B3LYP run on CaTiO3 (R-3c) finished: computed E_gap = 4.1 eV [experiment: CaTiO3 (orthorhombic perovskite, Pnma): band gap = 3.5 eV]
HSE06 run on Ba2Ag2Se3 (C2/m, monoclinic) finished: computed E_gap = 1.8 eV
PBEsol run on Nb2Co3Ga2 (R3m, rhombohedral) finished: computed E_gap = 0.0 eV
DD-r²SCANH with spin-orbit coupling run on Sb3AsS6 (Pmn21) finished: computed E_gap = 1.5 eV
DD-r²SCANH with spin-orbit coupling run on CdZn2Se3 (Cc) finished: computed E_gap = 2.3 eV
G0W0 with spin-orbit coupling run on YMoN3 (C2/c, monoclinic) finished: computed E_gap = 3.1 eV
an optimally tuned hybrid with spin-orbit coupling run on Y2O2(O2) (C2/m) finished: computed E_gap = 7.0 eV
r2SCAN run on Co2NbGa (F-43m, cubic) finished: computed E_gap = 0.0 eV